Simulation summary

Within DFT (r2SCAN), Mg2NiGa (space group #194) is found to have a volume of 16.4 Å³ per atom.

Within DFT (r2SCAN), Fe2CoP6 (space group P2/m) is found to have a volume of 12.7 Å³ per atom.

Y2PaFe2 (space group #15) was studied in DFT (r2SCAN), where its volume equals 21.7 Å³ per atom.

Within r2SCANh, ZnMo3Te2Se2 (space group #1) is found to have a volume of 22.1 Å³ per atom.

BaAg8 (space group #44) was studied in DFT (PBEsol), where its volume equals 21.8 Å³ per atom.

Within DFT (r2SCAN), Li3MgS8 (space group #148) is found to have a volume of 18.7 Å³ per atom.

Within hybrid DFT (HSE06), HfTiNb4O8N4 (space group #4) is found to have a volume of 10.6 Å³ per atom.

Within r2SCAN+rVV10, Mg5Pd5Sb (space group R3m) is found to have a volume of 16.6 Å³ per atom.

CdSc2O4 (space group Pnma) was studied in DFT (r2SCAN), where its volume equals 11.7 Å³ per atom.

Within DFT (r2SCAN), In2Ti9N8 (space group #164) is found to have a volume of 11.2 Å³ per atom.

Within DFT (r2SCAN), PbNb4O6 (space group P4/mmm) is found to have a volume of 12.9 Å³ per atom.

Within r2SCAN+rVV10, K2BaBi2 (space group #166) is found to have a volume of 39.3 Å³ per atom.

MgHfPt2Sb2 (space group #122) was studied in DFT (r2SCAN), where its volume equals 21.2 Å³ per atom.

LiBC (space group #194) was studied in r2SCAN+rVV10, where its volume equals 7.5 Å³ per atom.

Within DFT (r2SCAN), Pr4TmPb3Ge (space group #36) is found to have a volume of 30.9 Å³ per atom.

Li2HfAs2 (space group #164) was studied in r2SCAN+rVV10, where its volume equals 18.1 Å³ per atom.

Ti3Si (space group #82) was studied in DFT (r2SCAN), where its volume equals 16.3 Å³ per atom.

HfSb (space group #198) was studied in DFT (r2SCAN), where its volume equals 22.1 Å³ per atom.

Nd2InN3 (space group #62) was studied in DFT (r2SCAN), where its volume equals 15.6 Å³ per atom.

Within hybrid DFT (HSE06), BeSiN2 (space group #92) is found to have a volume of 8.6 Å³ per atom. Experiment gives BeSiN2 (Pna21) a volume of 8.36 Å³/atom (diffraction).

Within PBE0, FeAlBP3O12 (space group #147) is found to have a volume of 11.3 Å³ per atom.

Within DFT (r2SCAN), RaCu (space group #194) is found to have a volume of 38.1 Å³ per atom.

Within hybrid DFT (HSE06), Ag2TaNbO6 (space group #146) is found to have a volume of 12.2 Å³ per atom.

Within hybrid DFT (HSE06), AgThNb2O3N3 (space group R3) is found to have a volume of 12.9 Å³ per atom.